When BiSbSTeSe (Cm) (under biaxial strain of +2% in the (100) plane) is calculated with r²SCAN+D3(BJ), the distance from Se to its farthest first-shell neighbor is 3.216 Å and the out-of-plane strain ε_⊥ for the (100) orientation is -2.111 %.
When hexagonal FeGe (-3.6% [11̄00] uniaxial strain, lateral dimensions fixed) is calculated with r2SCAN, the average nearest-neighbor distance is 2.447 Å, the shortest Fe–neighbor distance in the first coordination shell is 2.426 Å and the distance from Fe to its farthest first-shell neighbor is 2.497 Å.
When BaZrP2O8 (P-3m1) is calculated with r²SCANh+SOC, the computed lowest direct band-gap energy E_dir is 5.544 eV.
We ran SevenNet-l3i5 (machine-learned potential) on Ba₂PtAu (Amm2) (at p = 1.5 GPa) (remark: without LO-TO splitting) and found that its highest-frequency Γ mode without LO–TO splitting is 96 cm-1.
When Nb₂N (P4₂/mnm) is calculated with PBEsol, the mean atomic volume is 13.4 Å^3/atom.
We ran r²SCAN+rVV10 on YRhAl₅ (P4/mmm) and found that its E_f is -0.66 eV atom⁻¹.
When Sr₂NiCu (Amm2) is calculated with MACE-MPA-0 (machine-learned potential) (remark: without LO-TO splitting), the highest-frequency Γ mode without LO–TO splitting is 180 cm-1.
We ran r2SCAN on ordered ZrIn₀.₅Al₀.₅ (P4/mmm) (under biaxial strain of -1% in the (100) plane) and found that its lowest optical-branch frequency at the BZ center (negative for an imaginary mode) is 105.5 cm-1.
When ordered WS₀.₅Te₁.₅ (P3̄m1) is calculated with HSE06, the computed E_g is 0.37 eV.
When PbLaNaSeTe₂ (Cmcm) is calculated with LDA, the hole effective mass (harmonic mean over directions) is 0.513 mₑ.
We ran PBEsol on Nb₅V (Cmmm) and found that its computed E_g is 0.00 eV.
We ran SevenNet-0 (machine-learned potential) on AcCuF₆ (C2/m) (at p = 10 GPa) and found that its maximum zone-centre phonon frequency ω_max of the modelled cell is 576.3 cm-1.
We ran r2SCAN on CuCrSe₂ (R3m) (at p = 5 GPa) and found that its mean atomic volume is 18.1 Å^3/atom. When CuCrSe2 (R3m) at ambient pressure is measured, the volume is 18.89 Å³/atom (diffraction).
We ran SevenNet-l3i5 (machine-learned potential) on InGa3N3As (Cm) and found that its mean atomic volume is 15.5 Å^3/atom.
When La₂Co₈AlGa (Immm) is calculated with r2SCAN, the net magnetization is 1.03 μB per atom.
We ran r2SCAN on Ag₄Au₂TaNbS₈ (P4̄m2) (under biaxial strain of -1% in the (001) plane) (remark: without LO-TO splitting) and found that its highest-frequency Γ mode without LO–TO splitting is 393 cm-1.
We ran r2SCAN on VMo (Pm3̄m) (remark: without LO-TO splitting) and found that its highest-frequency Γ mode without LO–TO splitting is 300 cm-1.
We ran vdW-DF3-opt1 on ordered Zr₀.₅Ti₀.₅Zn₅ (C2/m) and found that its E_f is -0.16 eV atom⁻¹.
When Au₂Zn₄GeSi (P6̄m2) is calculated with LDA (remark: doubtful), the density of states N(E) averaged over approximately E_F ± 0.2 eV is 0.409 states/eV per atom.
We ran r²SCAN+rVV10 on Ba₂Ca₂SiGeTe₈ (Pm) and found that its computed E_g is 0.78 eV.
We ran rVV10 on SnMoS₂Se₂ (P3m1) and found that its incompressibility is 40 GPa.
We ran SevenNet-0 (machine-learned potential) on AgZnVO4 (I-4) (+1.6% biaxial strain in the (100) plane, other dimensions held) (remark: without LO-TO splitting) and found that its highest-frequency Γ mode without LO–TO splitting is 794 cm-1.
When Rb₂PdAsP (P2₁/m) is calculated with r2SCAN, the mean atomic volume is 29.9 Å^3/atom.
We ran HSE06 on BaSr₃Sn₂S₈ (C2) and found that its maximum zone-centre phonon frequency ω_max of the modelled cell is 365.3 cm-1 and its ΔE_mix vs. Ama2 Sr₂SnS₄ and Ama2 Ba₂SnS₄ is -0.439 meV atom⁻¹.
We ran BEEF-vdW on GaNbO4 (C2/m) and found that its E_f is -2.38 eV atom⁻¹.
We ran PBEsol on BeZn₃S₂Se₂ (Cmm2) (under biaxial strain of -0.5% in the (001) plane) and found that its mean atomic volume is 19.2 Å^3/atom.
When Fr2KScI6 (Fm-3m) is calculated with PBEsol, the Voigt–Reuss–Hill shear modulus is 4.01 GPa, the Young's modulus (Voigt–Reuss–Hill average) is 10.88 GPa, the single-crystal elastic constant C11 is 29.95 GPa, the single-crystal elastic constant C12 is 4.13 GPa and the single-crystal elastic constant C44 is 1.32 GPa.
We ran PBEsol on Au2CuSbS4 (I-42m) and found that its single-crystal elastic constant C33 is 90.31 GPa, its single-crystal elastic constant C44 is 14.97 GPa, its ν (Hill average) is 0.438, its longitudinal sound velocity v_l (polycrystalline) is 3.675 km s⁻¹, its v_t (polycrystal) is 1.223 km s⁻¹ and its Debye characteristic temperature from elastic data is 148.8 K.
When PdPt₇Si₄ (I4̄2m) is calculated with r2SCAN, the lowest optical-branch frequency at the BZ center (negative for an imaginary mode) is 80.92 cm-1.
We ran PBEsol0 on ordered Mg₀.₅Cd₀.₅Te (P4̄m2) (+3% biaxial (001) strain at constant perpendicular cell length) and found that its computed E_g is 2.54 eV.
We ran r²SCAN+D3(BJ) on InGa₅Te₃Se₃ (Cm) and found that its unit-cell parameter a is 17.18 Å, its b-axis length is 3.966 Å, its unit cell dimension c is 10.36 Å, its crystal density is 5.252 g/cc, its average nearest-neighbor distance is 2.511 Å and its conventional unit cell angle β is 104.0 degrees.
When Ga₅AlP₆ (P31m) (fixed Ga₅AlAs₆ cell) is calculated with HSEsol, the computed E_g is 1.76 eV.